Relaxed structures from a DFT study of interstitial Ru in HfS2 (P-3m1)

They can include metastable forms and reference structures, such as a clean host or a free molecule. Learned potentials proposed many of the starting structures, and made any amorphous part.

A periodic cell (Hf36RuS72, charge +2), relaxed in r2SCAN+rVV10:
109
Lattice="10.8913 -6.2881 -5.8801 0 12.5762 -5.8801 10.8913 6.2881 5.8801" pbc="T T T"
S 10.897 -2.11 -7.298
S 9.075 1.047 -7.309
S 12.718 1.047 -7.309
S 7.263 4.192 -7.3
S 10.896 4.187 -7.304
S 14.532 4.191 -7.301
S 5.445 7.337 -7.31
S 9.076 7.341 -7.305
S 12.719 7.341 -7.305
S 16.35 7.335 -7.313
S 3.617 10.492 -7.302
S 7.263 10.488 -7.311
S 10.895 10.484 -7.303
S 14.531 10.489 -7.312
S 18.179 10.494 -7.304
Hf 7.288 -0.016 -5.862
Hf 10.896 0.022 -5.896
Hf 14.506 -0.014 -5.861
Hf 9.086 3.152 -5.867
Hf 12.707 3.153 -5.868
Hf 3.631 6.322 -5.863
Hf 7.272 6.293 -5.869
Hf 10.898 6.291 -5.884
Hf 14.525 6.293 -5.871
Hf 18.165 6.322 -5.866
Hf 5.463 9.427 -5.894
Hf 9.08 9.426 -5.87
Hf 12.713 9.429 -5.872
Hf 16.333 9.426 -5.897
Hf 7.24 12.566 -5.864
Hf 14.556 12.568 -5.867
Hf 9.137 -3.134 -5.8
Hf 12.655 -3.135 -5.8
Hf 5.489 3.168 -5.826
Hf 16.306 3.171 -5.828
Hf 1.847 9.482 -5.808
Hf 19.951 9.485 -5.811
Hf 3.606 12.529 -5.806
Hf 10.898 12.532 -5.835
Hf 18.19 12.534 -5.81
S 10.895 -4.317 -4.48
S 1.72 11.58 -4.472
S 20.068 11.579 -4.469
S 9.104 -1.047 -4.421
S 12.688 -1.047 -4.422
S 7.28 2.087 -4.421
S 10.897 2.091 -4.44
S 14.515 2.089 -4.423
S 9.084 5.245 -4.441
S 12.711 5.245 -4.442
S 5.45 5.256 -4.423
S 16.345 5.256 -4.424
S 3.644 8.405 -4.426
S 7.257 8.39 -4.44
S 10.898 8.384 -4.443
S 14.536 8.39 -4.443
S 18.151 8.403 -4.43
S 5.439 11.514 -4.426
S 9.07 11.523 -4.426
S 12.725 11.525 -4.427
S 16.354 11.513 -4.431
S 1.81 1.045 -1.45
S 19.979 1.05 -1.455
S 10.896 4.125 -1.487
S 9.021 7.371 -1.484
S 12.773 7.371 -1.487
S 10.898 16.756 -1.471
S 5.432 1.037 -1.402
S 9.085 1.02 -1.422
S 12.707 1.021 -1.423
S 16.361 1.039 -1.406
S 3.612 4.182 -1.398
S 7.289 4.208 -1.393
S 14.504 4.209 -1.394
S 18.18 4.183 -1.401
S 5.426 7.355 -1.417
S 16.367 7.354 -1.416
S 7.239 10.49 -1.419
S 10.897 10.451 -1.396
S 14.556 10.491 -1.415
S 9.079 13.642 -1.407
S 12.715 13.642 -1.405
Hf 10.899 6.29 -0.334
Hf 5.426 3.13 -0.001
Hf 9.069 3.057 -0.019
Hf 12.724 3.057 -0.02
Hf 16.366 3.131 -0.003
Hf 7.185 6.323 -0.017
Hf 14.607 6.323 -0.018
Hf 9.012 9.489 -0.017
Hf 12.78 9.487 -0.018
Hf 10.896 12.604 -0.007
S 3.607 2.08 1.437
S 7.271 2.101 1.444
S 10.897 2.104 1.443
S 14.522 2.103 1.442
S 18.186 2.083 1.436
S 5.457 5.241 1.444
S 16.334 5.242 1.444
S 9.157 5.284 1.403
S 12.636 5.284 1.404
S 10.896 8.294 1.403
S 7.275 8.382 1.447
S 14.518 8.381 1.446
S 9.083 11.524 1.443
S 12.709 11.522 1.442
S 10.897 14.702 1.433
Hf 10.896 6.285 3.057
Ru 10.892 6.271 5.781

A periodic cell (Hf36RuS72, charge +4, atomic moments summing to 1.6 μB), relaxed in r2SCAN+rVV10:
109
Lattice="10.8913 -6.2881 -5.8801 0 12.5762 -5.8801 10.8913 6.2881 5.8801" pbc="T T T"
Ru 10.892 6.288 -8.819
S 7.252 4.186 -7.375
S 14.529 4.189 -7.388
S 10.891 4.308 -7.384
S 9.182 7.272 -7.378
S 12.605 7.274 -7.385
S 10.894 10.485 -7.371
S 9.073 1.028 -7.33
S 12.704 1.032 -7.336
S 5.43 7.343 -7.329
S 16.349 7.347 -7.335
S 7.248 10.491 -7.329
S 14.536 10.493 -7.328
S 10.888 -2.168 -7.223
S 3.57 10.517 -7.227
S 18.211 10.521 -7.226
Hf 10.892 0 -5.88
Hf 9.018 3.117 -5.932
Hf 12.77 3.12 -5.936
Hf 7.211 6.247 -5.927
Hf 14.572 6.245 -5.932
Hf 5.446 9.432 -5.88
Hf 16.337 9.432 -5.88
Hf 9.084 9.494 -5.928
Hf 12.702 9.492 -5.928
Hf 9.014 -3.12 -5.823
Hf 12.766 -3.117 -5.826
Hf 1.808 9.371 -5.831
Hf 19.973 9.373 -5.83
Hf 3.681 12.618 -5.831
Hf 18.103 12.619 -5.827
Hf 10.897 6.283 -5.654
S 7.259 2.124 -4.475
S 14.529 2.12 -4.485
S 10.896 2.168 -4.536
S 5.464 5.227 -4.475
S 16.321 5.223 -4.486
S 7.322 8.348 -4.531
S 14.464 8.343 -4.533
S 9.099 11.517 -4.476
S 12.682 11.514 -4.475
S 10.893 -4.308 -4.373
S 9.08 -1.031 -4.423
S 12.711 -1.027 -4.429
S 9.039 5.215 -4.449
S 12.755 5.212 -4.445
S 3.644 8.374 -4.43
S 10.893 8.425 -4.446
S 18.139 8.372 -4.432
S 5.462 11.521 -4.43
S 16.326 11.517 -4.424
S 1.71 11.593 -4.38
S 20.07 11.591 -4.373
S 9.062 1.065 -1.455
S 5.452 7.312 -1.466
S 7.286 10.489 -1.464
S 14.498 10.486 -1.455
S 1.854 1.074 -1.429
S 5.427 1.062 -1.403
S 12.728 1.066 -1.447
S 16.354 1.065 -1.394
S 19.92 1.077 -1.434
S 3.633 4.164 -1.404
S 7.254 4.186 -1.43
S 10.895 4.194 -1.441
S 14.535 4.185 -1.419
S 18.147 4.169 -1.394
S 9.086 7.333 -1.449
S 12.706 7.333 -1.44
S 16.331 7.31 -1.447
S 10.894 10.491 -1.428
S 9.102 13.639 -1.403
S 12.685 13.636 -1.403
S 10.891 16.728 -1.432
Hf 10.891 0.042 -0.05
Hf 5.479 9.412 -0.065
Hf 7.27 0.02 0.002
Hf 14.517 0.017 0.01
Hf 9.085 3.164 0
Hf 12.7 3.165 0.007
Hf 3.65 6.289 -0.007
Hf 7.282 6.292 -0.007
Hf 10.892 6.288 0
Hf 14.502 6.285 0.009
Hf 18.133 6.287 0.009
Hf 9.083 9.411 -0.006
Hf 12.698 9.413 0.002
Hf 16.302 9.412 -0.048
Hf 7.267 12.56 -0.008
Hf 14.514 12.557 0
Hf 5.481 3.165 0.05
Hf 16.305 3.165 0.065
Hf 10.892 12.535 0.051
S 10.889 2.085 1.43
S 9.078 5.244 1.441
S 5.453 5.267 1.449
S 7.248 8.392 1.419
S 10.888 8.382 1.443
S 14.529 8.39 1.432
S 9.056 11.511 1.448
S 3.64 2.103 1.497
S 7.286 2.091 1.456
S 14.498 2.088 1.465
S 18.145 2.099 1.508
S 12.697 5.244 1.451
S 16.332 5.264 1.466
S 12.722 11.512 1.456
S 10.89 14.667 1.493
Hf 10.886 6.293 5.657

A periodic cell (Hf18RuS36, atomic moments summing to 1.5 μB), relaxed in r2SCAN+rVV10 with forces of up to 0.14 eV/Å left:
55
Lattice="10.8913 0 0 5.4457 9.4321 0 0 0 11.7602" pbc="T T T"
Hf 3.622 0.005 0.07
Hf 5.435 3.148 0.058
Hf 9.089 3.143 0.07
Hf 12.706 3.145 0.067
Hf 7.259 6.308 0.079
Hf 14.515 6.307 0.075
Hf 5.448 9.431 0.082
Hf 12.714 9.419 0.071
S 3.624 2.099 1.498
S 7.26 2.098 1.488
S 10.9 2.103 1.506
S 5.443 5.245 1.495
S 9.117 5.265 1.531
S 12.672 5.263 1.524
S 10.886 8.348 1.527
S 7.27 8.389 1.514
S 14.515 8.382 1.514
Ru 10.886 6.294 2.952
S 1.808 1.06 4.403
S 5.431 1.06 4.389
S 9.061 1.059 4.403
S 3.617 4.2 4.383
S 7.259 4.205 4.38
S 10.88 4.239 4.373
S 5.434 7.346 4.402
S 9.098 7.327 4.377
S 12.656 7.326 4.369
Hf 3.626 0.017 5.829
Hf 7.238 0.02 5.828
Hf 10.882 0.013 5.837
Hf 5.438 3.16 5.815
Hf 9.053 3.162 5.826
Hf 12.707 3.159 5.828
Hf 7.251 6.279 5.821
Hf 14.514 6.278 5.821
Hf 10.874 6.289 5.937
S 14.49 8.38 7.247
S 3.63 2.112 7.261
S 7.247 2.105 7.258
S 10.881 2.121 7.252
S 9.046 5.24 7.299
S 12.709 5.243 7.295
S 5.428 5.253 7.256
S 7.261 8.382 7.251
S 10.878 8.403 7.294
S 5.449 1.039 10.404
S 1.808 1.051 10.395
S 9.078 1.054 10.406
S 3.618 4.21 10.397
S 7.278 4.207 10.411
S 10.896 4.186 10.363
S 5.453 7.333 10.405
S 9.062 7.349 10.366
S 12.722 7.344 10.355
Hf 10.896 6.299 11.721

A periodic cell (Hf36RuS72, charge -2), relaxed in r2SCAN+rVV10:
109
Lattice="10.8913 -6.2881 -5.8801 0 12.5762 -5.8801 10.8913 6.2881 5.8801" pbc="T T T"
S 16.351 7.348 -7.377
S 10.907 -2.081 -7.319
S 9.095 1.07 -7.316
S 12.723 1.075 -7.321
S 7.279 4.206 -7.308
S 10.91 4.208 -7.313
S 14.534 4.225 -7.308
S 5.461 7.348 -7.32
S 9.103 7.346 -7.322
S 12.738 7.337 -7.308
S 3.647 10.494 -7.32
S 7.286 10.494 -7.32
S 10.92 10.494 -7.32
S 14.552 10.489 -7.306
S 18.148 10.493 -7.313
Hf 9.093 -3.143 -5.885
Hf 7.294 0.012 -5.885
Hf 10.924 0.021 -5.887
Hf 5.467 3.18 -5.855
Hf 9.109 3.169 -5.871
Hf 12.754 3.189 -5.881
Hf 16.349 3.225 -5.878
Hf 3.635 6.311 -5.884
Hf 7.292 6.317 -5.886
Hf 10.95 6.314 -5.882
Hf 5.466 9.45 -5.894
Hf 9.133 9.443 -5.893
Hf 12.782 9.405 -5.878
Hf 19.918 9.409 -5.886
Hf 14.548 12.547 -5.877
Hf 10.927 12.561 -5.888
Hf 18.158 12.551 -5.883
Hf 14.61 6.341 -5.8
Hf 18.098 6.342 -5.802
Hf 16.355 9.36 -5.805
S 10.911 -4.175 -4.463
S 9.098 -1.036 -4.455
S 12.726 -1.032 -4.463
S 10.912 2.107 -4.452
S 9.093 5.259 -4.452
S 3.649 8.405 -4.465
S 7.28 8.405 -4.462
S 1.831 11.541 -4.456
S 5.46 11.541 -4.46
S 9.093 11.538 -4.455
S 7.285 2.11 -4.444
S 14.517 2.093 -4.441
S 16.354 5.126 -4.379
S 12.713 5.249 -4.421
S 5.464 5.273 -4.447
S 10.884 8.388 -4.442
S 14.435 8.465 -4.378
S 18.275 8.467 -4.38
S 16.355 11.545 -4.425
S 12.719 11.559 -4.442
S 19.989 11.563 -4.449
Ru 16.358 7.34 -3.798
S 1.831 1.063 -1.439
S 5.463 1.066 -1.436
S 9.097 1.061 -1.434
S 12.731 1.059 -1.435
S 16.349 1.063 -1.429
S 19.975 1.058 -1.439
S 3.65 4.212 -1.44
S 7.277 4.209 -1.435
S 10.909 4.208 -1.43
S 14.538 4.214 -1.418
S 18.164 4.208 -1.434
S 5.464 7.365 -1.442
S 9.093 7.359 -1.437
S 12.727 7.351 -1.418
S 16.34 7.362 -1.413
S 7.28 10.511 -1.425
S 10.907 10.49 -1.43
S 14.54 10.492 -1.424
S 9.079 13.621 -1.429
S 12.715 13.634 -1.44
S 10.897 16.781 -1.441
Hf 3.64 0.012 -0.011
Hf 7.283 0.011 -0.01
Hf 12.721 3.14 -0.001
Hf 16.353 3.143 0.01
Hf 1.837 3.16 -0.011
Hf 5.459 3.169 -0.008
Hf 9.087 3.157 -0.003
Hf 3.664 6.336 -0.015
Hf 7.261 6.333 -0.011
Hf 10.891 6.311 -0.001
Hf 14.525 6.296 0.039
Hf 9.059 9.474 0.002
Hf 12.709 9.455 0.011
Hf 10.87 12.599 -0.004
Hf 12.69 15.734 -0.014
S 3.647 2.108 1.424
S 7.271 2.107 1.425
S 10.905 2.107 1.423
S 14.538 2.108 1.432
S 18.174 2.109 1.429
S 12.71 5.246 1.439
S 5.46 5.259 1.426
S 9.087 5.254 1.422
S 16.364 5.253 1.438
S 7.291 8.383 1.438
S 10.905 8.399 1.433
S 14.54 8.406 1.448
S 12.724 11.549 1.431
S 10.928 14.681 1.427
S 9.099 11.54 1.455
Hf 10.891 6.276 5.868

A periodic cell (Hf18RuS36, charge +3, atomic moments summing to 0.8 μB), relaxed in r2SCAN+rVV10 with forces of up to 0.11 eV/Å left:
55
Lattice="10.8913 0 0 5.4457 9.4321 0 0 0 11.7602" pbc="T T T"
Hf 12.732 9.413 0.235
S 3.68 2.052 1.317
S 10.885 2.054 1.318
S 5.491 5.228 1.343
S 9.07 5.227 1.331
S 12.729 5.256 1.311
S 7.28 8.33 1.339
S 7.285 2.135 1.431
S 10.861 8.326 1.424
S 14.598 8.329 1.437
S 5.393 1.045 4.415
S 9.129 1.044 4.433
S 12.707 7.243 4.425
S 1.823 1.046 4.519
S 3.611 4.146 4.518
S 7.27 4.118 4.544
S 10.921 4.149 4.523
S 5.42 7.328 4.539
S 9.11 7.315 4.54
Hf 12.704 9.397 5.625
Hf 5.411 3.115 5.927
Hf 9.12 3.123 5.929
Hf 3.625 6.216 5.93
Hf 10.905 6.224 5.936
Hf 7.262 6.253 5.946
Hf 5.485 9.431 5.924
Hf 9.063 9.425 5.924
Hf 1.816 3.113 6.018
S 7.268 1.941 7.377
S 3.66 2.046 7.398
S 10.875 2.052 7.4
S 5.434 5.193 7.361
S 9.089 5.202 7.366
S 12.712 5.237 7.401
S 7.269 8.362 7.36
S 11 8.411 7.372
S 14.419 8.415 7.362
Ru 12.718 9.404 8.81
S 8.99 0.96 10.248
S 7.284 4.138 10.219
S 10.903 4.172 10.249
S 5.444 7.328 10.214
S 9.116 7.324 10.22
S 12.728 7.437 10.243
S 1.832 1.012 10.255
S 5.575 0.96 10.256
S 3.664 4.179 10.256
Hf 7.279 6.263 11.601
Hf 1.835 3.121 11.67
Hf 5.475 3.163 11.687
Hf 9.092 3.151 11.683
Hf 3.696 6.258 11.688
Hf 10.874 6.25 11.686
Hf 5.488 9.379 11.691
Hf 9.063 9.379 11.694

A periodic cell (Hf36RuS72, charge +3, atomic moments summing to 0.8 μB), relaxed in r2SCAN+rVV10:
109
Lattice="10.8913 -6.2881 -5.8801 0 12.5762 -5.8801 10.8913 6.2881 5.8801" pbc="T T T"
Hf 10.9 6.228 -11.708
S 9.071 7.334 -7.377
S 16.343 7.334 -7.375
S 12.707 7.456 -7.376
S 10.994 10.419 -7.379
S 14.418 10.42 -7.379
S 10.847 -2.073 -7.314
S 9.071 1.024 -7.278
S 7.251 4.172 -7.336
S 10.889 4.175 -7.327
S 14.526 4.176 -7.328
S 5.423 7.342 -7.336
S 3.607 10.491 -7.28
S 7.243 10.489 -7.331
S 18.169 10.489 -7.328
S 12.706 0.98 -7.226
Hf 9.051 3.146 -5.88
Hf 12.708 3.146 -5.88
Hf 7.228 6.27 -5.932
Hf 10.834 6.266 -5.93
Hf 14.579 6.265 -5.93
Hf 5.435 9.414 -5.881
Hf 9.025 9.395 -5.931
Hf 16.386 9.394 -5.93
Hf 9.026 -3.105 -5.828
Hf 7.225 0.019 -5.826
Hf 10.833 0.023 -5.828
Hf 14.58 0.025 -5.829
Hf 1.817 9.395 -5.826
Hf 3.622 12.515 -5.829
Hf 12.706 9.433 -5.654
S 5.458 5.247 -4.455
S 9.072 5.265 -4.478
S 12.706 5.31 -4.532
S 16.341 5.265 -4.479
S 7.278 8.37 -4.479
S 18.133 8.368 -4.48
S 9.135 11.494 -4.533
S 16.277 11.493 -4.532
S 10.995 -4.13 -4.38
S 12.708 -1.167 -4.384
S 9.069 -1.044 -4.382
S 7.252 2.119 -4.424
S 10.888 2.115 -4.433
S 14.526 2.115 -4.431
S 3.648 8.367 -4.423
S 10.846 8.361 -4.444
S 14.565 8.361 -4.444
S 1.815 11.525 -4.382
S 5.458 11.516 -4.43
S 19.952 11.517 -4.432
S 12.707 11.577 -4.443
Ru 12.707 -3.144 -2.939
S 12.707 1.054 -1.497
S 10.876 4.211 -1.455
S 14.538 4.21 -1.457
S 7.269 10.457 -1.456
S 9.098 13.63 -1.456
S 1.815 1 -1.436
S 9.061 1.061 -1.446
S 16.35 1.062 -1.447
S 3.675 4.218 -1.435
S 7.242 4.208 -1.401
S 18.17 4.208 -1.399
S 5.45 7.313 -1.4
S 9.063 7.332 -1.424
S 12.708 7.34 -1.44
S 16.348 7.332 -1.425
S 10.895 10.479 -1.441
S 14.517 10.479 -1.442
S 12.706 13.638 -1.422
S 10.915 16.778 -1.398
S 5.385 1.084 -1.349
S 20.026 1.084 -1.346
Hf 1.816 3.144 -0.225
Hf 10.9 0.061 -0.051
Hf 14.513 0.063 -0.05
Hf 12.708 3.183 -0.053
Hf 7.295 12.556 -0.052
Hf 7.258 -0.001 0
Hf 18.151 0.002 0.001
Hf 9.086 3.166 0.002
Hf 16.325 3.166 0.002
Hf 10.899 6.306 0
Hf 14.515 6.303 0.001
Hf 5.469 9.433 0.001
Hf 9.095 9.433 0.001
Hf 12.706 9.433 0.001
Hf 16.317 9.433 0
Hf 10.899 12.561 0.001
Hf 14.513 12.561 0
Hf 9.086 15.701 0
Hf 5.495 3.182 0.051
Hf 7.294 6.307 0.053
S 7.278 2.088 1.45
S 10.915 2.087 1.399
S 14.499 2.087 1.401
S 12.706 5.228 1.423
S 10.895 8.387 1.443
S 14.517 8.385 1.442
S 9.065 11.534 1.427
S 12.706 11.525 1.442
S 18.134 2.09 1.451
S 3.528 2.157 1.5
S 5.451 5.242 1.497
S 9.099 5.237 1.458
S 16.314 5.235 1.46
S 7.269 8.406 1.457
S 10.876 14.656 1.457

A periodic cell (Hf36RuS72, charge +3, atomic moments summing to 0.9 μB), relaxed in r2SCAN+rVV10:
109
Lattice="10.8913 -6.2881 -5.8801 0 12.5762 -5.8801 10.8913 6.2881 5.8801" pbc="T T T"
Hf 10.898 6.227 -11.708
S 9.07 7.333 -7.377
S 16.341 7.335 -7.378
S 12.707 7.456 -7.38
S 10.996 10.423 -7.38
S 14.418 10.421 -7.38
S 10.844 -2.066 -7.315
S 9.074 1.027 -7.281
S 7.263 4.169 -7.335
S 10.89 4.176 -7.332
S 14.518 4.172 -7.328
S 5.424 7.346 -7.336
S 3.606 10.487 -7.278
S 7.247 10.49 -7.327
S 18.169 10.489 -7.33
S 12.706 0.983 -7.23
Hf 9.062 3.143 -5.879
Hf 12.701 3.143 -5.879
Hf 7.227 6.269 -5.935
Hf 10.836 6.265 -5.932
Hf 14.578 6.265 -5.932
Hf 5.436 9.417 -5.88
Hf 9.031 9.396 -5.931
Hf 16.385 9.396 -5.931
Hf 18.154 12.574 -5.879
Hf 9.029 -3.106 -5.826
Hf 7.235 0.021 -5.825
Hf 10.836 0.027 -5.827
Hf 14.576 0.023 -5.829
Hf 1.811 9.394 -5.825
Hf 3.621 12.516 -5.828
Hf 12.706 9.433 -5.653
S 5.455 5.249 -4.458
S 9.071 5.263 -4.482
S 12.706 5.305 -4.531
S 16.342 5.264 -4.481
S 7.279 8.37 -4.483
S 18.135 8.372 -4.48
S 9.134 11.495 -4.531
S 16.279 11.497 -4.531
S 10.995 -4.133 -4.378
S 12.705 -1.166 -4.379
S 9.075 -1.044 -4.381
S 7.262 2.12 -4.423
S 10.891 2.113 -4.424
S 14.519 2.114 -4.43
S 3.646 8.375 -4.424
S 10.845 8.357 -4.442
S 14.569 8.358 -4.444
S 1.814 11.521 -4.382
S 5.463 11.522 -4.433
S 19.953 11.52 -4.427
S 12.704 11.584 -4.445
Ru 12.706 -3.143 -2.939
S 9.062 1.059 -1.454
S 12.705 1.055 -1.497
S 10.872 4.203 -1.458
S 14.538 4.204 -1.451
S 7.261 10.461 -1.453
S 9.099 13.635 -1.454
S 1.814 0.995 -1.434
S 16.354 1.054 -1.45
S 3.676 4.219 -1.436
S 7.244 4.208 -1.396
S 18.17 4.208 -1.396
S 5.449 7.313 -1.398
S 9.067 7.328 -1.421
S 12.703 7.341 -1.44
S 16.349 7.327 -1.418
S 10.891 10.481 -1.436
S 14.521 10.481 -1.435
S 12.707 13.641 -1.425
S 10.912 16.777 -1.4
S 5.388 1.081 -1.346
S 20.024 1.082 -1.347
Hf 1.814 3.145 -0.226
Hf 10.897 0.064 -0.051
Hf 14.513 0.061 -0.052
Hf 12.702 3.181 -0.052
Hf 7.292 12.562 -0.054
Hf 7.265 0.004 0
Hf 9.086 3.157 0
Hf 16.329 3.156 0.001
Hf 10.901 6.296 -0.001
Hf 14.508 6.303 0
Hf 5.462 9.432 0.002
Hf 9.088 9.431 0.001
Hf 12.705 9.433 0.001
Hf 16.326 9.433 0.001
Hf 10.902 12.567 0.001
Hf 14.512 12.568 0.001
Hf 9.085 15.707 0.002
Hf 5.492 3.182 0.052
Hf 7.294 6.309 0.056
S 10.912 2.088 1.403
S 14.497 2.089 1.399
S 12.706 5.224 1.426
S 10.892 8.382 1.436
S 14.521 8.388 1.438
S 9.065 11.538 1.42
S 12.708 11.527 1.44
S 7.276 2.09 1.451
S 18.138 2.085 1.451
S 3.526 2.156 1.5
S 5.451 5.245 1.497
S 9.097 5.229 1.455
S 16.316 5.233 1.451
S 7.261 8.408 1.458
S 10.872 14.66 1.459

A periodic cell (Hf18RuS36, charge +4, net moment 2 μB), relaxed in HSE06:
55
Lattice="10.8913 0 0 5.4457 9.4321 0 0 0 11.7602" pbc="T T T"
Hf 3.627 0.039 0.043
S 7.249 2.119 1.349
S 10.901 2.119 1.345
S 5.383 5.336 1.335
S 9.074 5.315 1.322
S 12.748 5.327 1.341
S 14.523 8.319 1.335
S 3.627 2.176 1.383
S 7.223 8.405 1.371
S 10.923 8.402 1.371
Hf 14.512 6.301 2.859
S 9.075 1.037 4.343
S 10.926 4.249 4.348
S 7.216 4.254 4.349
S 1.8 1.09 4.384
S 5.452 1.089 4.389
S 3.628 4.325 4.433
S 5.351 7.316 4.428
S 12.795 7.318 4.431
S 9.071 7.358 4.389
Hf 9.073 3.177 5.678
Hf 3.623 0.036 5.817
Hf 7.258 0.096 5.845
Hf 10.892 0.09 5.845
Hf 5.502 3.144 5.853
Hf 12.641 3.136 5.856
Hf 7.31 6.298 5.856
Hf 10.824 6.293 5.853
Hf 14.511 6.321 6.229
S 3.625 2.163 7.233
S 7.306 2.154 7.247
S 10.835 2.156 7.245
S 9.073 5.216 7.247
S 7.229 8.406 7.236
S 10.913 8.402 7.231
S 5.515 5.235 7.341
S 12.629 5.23 7.34
S 14.522 8.506 7.334
S 1.859 1.074 10.239
S 5.404 1.074 10.243
S 9.075 7.436 10.222
S 9.075 1.063 10.27
S 7.225 4.247 10.266
S 10.925 4.242 10.261
S 3.631 4.373 10.314
S 5.308 7.312 10.275
S 12.839 7.317 10.283
Hf 0.048 0.045 11.617
Hf 7.21 0.048 11.63
Ru 14.511 6.291 11.638
Hf 7.298 6.373 11.611
Hf 10.853 6.365 11.614
Hf 1.804 3.124 11.657
Hf 5.453 3.124 11.658
Hf 9.077 3.188 11.695

A periodic cell (Hf18RuS36, charge +3, net moment 1 μB), relaxed in HSE06:
55
Lattice="10.8913 0 0 5.4457 9.4321 0 0 0 11.7602" pbc="T T T"
Hf 3.542 0.004 0.023
Hf 7.288 0.012 0.017
Hf 1.781 3.067 0.023
Hf 9.043 3.078 0.027
Hf 3.657 6.293 0.014
Hf 7.187 6.289 0.021
Hf 5.413 3.13 0.058
Hf 16.305 9.413 0.177
S 9.139 5.274 1.433
S 12.586 5.271 1.427
S 10.858 8.263 1.427
S 3.587 2.068 1.475
S 7.239 2.069 1.476
S 10.859 2.118 1.516
S 5.415 5.239 1.48
S 7.262 8.337 1.517
S 14.459 8.34 1.513
Hf 10.883 6.286 3.074
S 1.815 1.048 4.528
S 5.406 1.004 4.49
S 9.018 1.052 4.53
S 3.566 4.186 4.494
S 7.264 4.196 4.502
S 10.846 4.229 4.498
S 5.415 7.283 4.532
S 9.088 7.274 4.505
S 12.639 7.3 4.503
Hf 5.425 3.135 5.834
Ru 10.858 6.265 5.89
Hf 16.297 9.411 5.886
Hf 3.622 0.025 6.003
Hf 7.21 0.029 5.988
Hf 1.833 3.124 6.008
Hf 9.013 3.145 6.021
Hf 3.615 6.235 5.995
Hf 7.215 6.239 6.02
S 9.147 5.285 7.333
S 12.55 5.288 7.309
S 10.858 8.219 7.3
S 14.466 8.36 7.349
S 3.64 2.098 7.392
S 7.183 2.099 7.385
S 10.863 2.091 7.351
S 5.406 5.175 7.388
S 7.245 8.366 7.353
S 10.857 4.087 10.294
S 8.969 7.355 10.293
S 12.749 7.358 10.293
S 1.74 1.004 10.386
S 5.414 1.001 10.411
S 9.093 1.006 10.388
S 3.573 4.187 10.399
S 7.254 4.184 10.399
S 5.418 7.369 10.387
Hf 10.864 6.269 11.414

A periodic cell (Hf18RuS36, charge +2), relaxed in HSE06:
55
Lattice="10.8913 0 0 5.4457 9.4321 0 0 0 11.7602" pbc="T T T"
Hf 3.659 0.048 0.063
Hf 7.259 0.049 0.062
Hf 1.858 3.167 0.062
Hf 5.453 3.167 0.123
Hf 9.049 3.166 0.064
Hf 3.656 6.289 0.07
Hf 7.253 6.282 0.065
Hf 10.902 6.313 0.085
S 10.902 2.03 1.529
S 3.628 2.11 1.522
S 7.285 2.106 1.524
S 5.455 5.279 1.526
S 9.072 5.255 1.488
S 12.724 5.257 1.492
S 10.902 8.416 1.492
S 14.601 8.447 1.537
S 7.194 8.454 1.53
Ru 10.893 0.02 2.932
S 1.74 1.025 4.326
S 9.147 1.017 4.336
S 10.886 4.193 4.34
S 5.439 7.443 4.336
S 9.055 7.366 4.343
S 12.714 7.362 4.344
S 5.439 1.057 4.376
S 3.616 4.215 4.374
S 7.27 4.218 4.378
Hf 10.888 6.306 5.743
Hf 5.439 3.162 5.782
Hf 9.088 3.189 5.8
Hf 12.684 3.18 5.796
Hf 7.291 6.306 5.802
Hf 14.484 6.306 5.803
Hf 9.079 9.425 5.804
Hf 12.682 9.424 5.803
Hf 10.886 0.019 5.965
S 3.596 2.1 7.191
S 7.287 2.094 7.191
S 5.439 5.296 7.188
S 9.091 5.267 7.22
S 12.681 5.264 7.213
S 10.884 8.381 7.215
S 10.889 2.154 7.281
S 7.291 8.384 7.282
S 14.489 8.388 7.277
S 1.854 1.085 10.349
S 9.05 1.086 10.345
S 5.451 7.319 10.348
S 5.455 1.093 10.41
S 3.662 4.207 10.412
S 7.25 4.205 10.405
S 10.902 4.177 10.44
S 9.054 7.378 10.435
S 12.747 7.373 10.435
Hf 10.902 0.022 11.662

A periodic cell (Hf18RuS36, charge +1, net moment 1 μB), relaxed in HSE06:
55
Lattice="10.8913 0 0 5.4457 9.4321 0 0 0 11.7602" pbc="T T T"
Hf 7.255 6.287 0.049
Hf 3.647 0.057 0.081
Hf 7.265 0.056 0.078
Hf 5.454 3.172 0.093
Hf 9.085 3.174 0.062
Hf 12.719 3.171 0.061
Hf 3.656 6.295 0.056
Hf 10.901 6.313 0.059
S 3.626 2.127 1.513
S 7.284 2.126 1.51
S 10.899 2.068 1.505
S 5.456 5.278 1.51
S 9.078 5.268 1.483
S 12.718 5.267 1.484
S 7.201 8.445 1.53
S 10.9 8.415 1.489
S 14.598 8.441 1.538
Ru 10.893 0.02 2.933
S 1.743 1.031 4.328
S 9.141 1.027 4.337
S 5.441 1.057 4.378
S 3.622 4.205 4.383
S 7.263 4.205 4.383
S 10.884 4.194 4.356
S 9.058 7.346 4.357
S 12.715 7.346 4.353
S 5.442 7.404 4.361
Hf 5.441 3.161 5.807
Hf 9.086 3.186 5.817
Hf 12.684 3.177 5.809
Hf 7.256 6.299 5.804
Hf 10.888 6.3 5.773
Hf 14.513 6.302 5.805
Hf 9.075 9.416 5.788
Hf 12.694 9.415 5.785
Hf 10.882 0.002 5.937
S 3.594 2.083 7.199
S 7.284 2.08 7.199
S 5.439 5.257 7.235
S 9.087 5.259 7.235
S 12.691 5.252 7.227
S 10.886 8.386 7.216
S 10.888 2.13 7.277
S 7.285 8.383 7.274
S 14.491 8.385 7.278
S 1.851 1.087 10.349
S 5.452 7.343 10.349
S 5.454 1.086 10.41
S 9.056 1.088 10.353
S 3.651 4.22 10.399
S 7.254 4.214 10.391
S 10.902 4.216 10.392
S 9.057 7.392 10.427
S 12.747 7.389 10.426
Hf 10.906 0.039 11.69
